Calculated properties

crystal & symmetry & system & theory & remark & vacuum work function [eV] & measured \\
\hline
MnS(110) surface & Fm-3m, #225 & d$_{slab}$ = 5.1 Å & DFT-LDA & - & 4.6 & - \\
FeIr3 & Pm-3m & (111) surface, 8.7 Å film & DFT (PBEsol) & doubtful & 5.5 & - \\
hexagonal graphite (C) & - & 2D form, 5L & rVV10 & - & 4.3 & C (graphene, P63/mmc): work function 4.6 eV (monolayer) \\
Ni$_{2}$PdPtSi$_{2}$(11-20) surface & P3m1, #156 & d$_{slab}$ = 7.7 Å & DFT (PBEsol) & - & 4.8 & - \\
Ir$_{2}$Co(001) surface & C2/c, #15 & d$_{slab}$ = 4.3 Å & DFT (PBEsol) & - & 5.4 & - \\
MgMn2Ir & Ama2 & (100) surface, 6.7 Å film & DFT (PBE) & not the ground state & 4.2 & - \\
AuCu4Al5 & Cm & (010) surface, 6.2 Å film & DFT (PBEsol) & - & 4.8 & - \\
half-Heusler MnNiSb(110) surface & - & d$_{slab}$ = 4.1 Å & r2SCAN meta-GGA & - & 4.4 & - \\
B1 NbC(001) surface & - & d$_{slab}$ = 13.5 Å & r2SCAN meta-GGA & - & 3.6 & NbC (Fm-3m): work function 3.8 eV \\
Ni$_{2}$BaAs$_{2}$(001) surface & C2/m, #12 & d$_{slab}$ = 7.8 Å & DFT (PBEsol) & - & 4.1 & - \\
Bi$_{3}$AuGa$_{2}$(11-20) surface & P6/mmm, #191 & d$_{slab}$ = 8.2 Å & DFT (PBEsol) & - & 4.0 & - \\
NiSi & - & slab cut parallel to the (001) plane, approximately 9 Å thick & DFT (PBE) & - & 4.7 & - \\
Nb & - & (001) film, about 10 Å thick, with Ag for the outermost Nb & DFT (PBEsol) & - & 4.5 & - \\
TiSeTe & - & 2D form & DFT (PBE) & doubtful & 4.9 & - \\
W$_{3}$Ti(010) surface & Cmmm, #65 & d$_{slab}$ = 4.5 Å & DFT (PBE) & - & 4.6 & - \\
TiHfSi$_{2}$(010) surface & Pmc2$_{1}$, #26 & d$_{slab}$ = 5.1 Å & DFT (PBE) & - & 4.1 & - \\
Co$_{2}$GeSi(001) surface & P2$_{1}$, #4 & d$_{slab}$ = 13.7 Å & DFT (PBEsol) & - & 4.6 & - \\
Hf$_{3}$Ge$_{2}$(100) surface & P4/mbm, #127 & d$_{slab}$ = 10.7 Å & DFT (PBEsol) & - & 3.9 & - \\
PtSrAs(11-20) surface & P6$_{3}$/mmc, #194 & d$_{slab}$ = 4.3 Å & r2SCAN meta-GGA & - & 3.6 & - \\
IrTiSi$_{2}$ & - & slab cut parallel to the (010) plane, about 9 Å thick, orientation given in the ordered crystal's axes, with germanium in place of the outermost silicon & r2SCAN meta-GGA & - & 4.6 & - \\
NiPdGe(001) surface & P4/nmm, #129 & d$_{slab}$ = 12.4 Å & DFT (PBE) & - & 4.1 & - \\
Cu3Au-type Pt$_{3}$Mn(111) surface & - & d$_{slab}$ = 4.5 Å & DFT (PBEsol) & - & 5.3 & - \\
δ-WN & P-6m2 & (11-20) surface, 8.5 Å film & LDA+SOC & - & 4.8 & WN (phase not stated): work function 5 eV (capacitor top electrode material) \\
silver subfluoride (Ag$_{2}$F) & - & (11-20) surface plane, d$_{slab}$ = 7.4 Å & DFT (PBE) & - & 4.4 & - \\